bcc Ba by rev-vdW-DF2 → bulk elastic modulus 9 GPa [experiment: bulk modulus = 10.3 GPa (bcc)]
CeCu2Si2 (I4/mmm) by r2SCAN → bulk elastic modulus 113 GPa [experiment: bulk modulus = 125 GPa]
ZnTe (F-43m) by r2SCAN+rVV10 → bulk elastic modulus 52 GPa [experiment: bulk modulus = 51 GPa (cubic ZnS type, mean cation polyhedral modulus, equals crystal's by symmetry)]
C4HgK2N4 (Fd-3m) by LAK → bulk elastic modulus 22 GPa
ClCrO (Pmmn) by PBE+D3 → bulk elastic modulus 41 GPa [experiment: bulk modulus = 29 GPa (orthorhombic FeOCl-type layered ambient phase, single crystal, single-crystal x-ray diffraction in diamond anvil cell)]
sillenite Bi12GeO20 by optB86b-vdW → bulk elastic modulus 61 GPa [experiment: bulk modulus = 63 GPa (powder, synchrotron X-ray diffraction under pressure)]
skutterudite As3Co (Im-3) by vdW-DF2 → bulk elastic modulus 81 GPa [experiment: bulk modulus = 101 GPa (skutterudite)]
geikielite (MgO3Ti) (R-3) by revPBE+D3 → bulk elastic modulus 169 GPa [experiment: bulk modulus = 161 GPa (single crystal, high-pressure single-crystal X-ray diffraction)]
InP by AM05 → bulk elastic modulus 65 GPa [experiment: bulk modulus = 71.1 GPa]
AsIn by MS2 → bulk elastic modulus 56 GPa [experiment: bulk modulus = 60 GPa (zincblende)]
gillespite I (BaFeO10Si4) by vdW-DF3-opt2, Reuss's bound, as under hydrostatic pressure → bulk elastic modulus 81 GPa [experiment: bulk modulus = 62 GPa (gillespite I (tetragonal), single crystal, isothermal, static compression)]
rock-salt EuTe by LAK → bulk elastic modulus 35 GPa [experiment: bulk modulus = 40 GPa]
hcp Re by B3LYP → bulk elastic modulus 364 GPa [experiment: bulk modulus = 372 GPa (298 K, isothermal)]
rock-salt PbTe (Fm-3m) by BEEF-vdW → bulk elastic modulus 36 GPa [experiment: bulk modulus = 45.6 GPa (rock salt, 0 K, ultrasonic wave velocity in single crystal)]
B2Bi2O7Zn (Pba2) by B3LYP → bulk elastic modulus 87 GPa
SmScO3 (Pnma) by vdW-DF-cx → bulk elastic modulus 175 GPa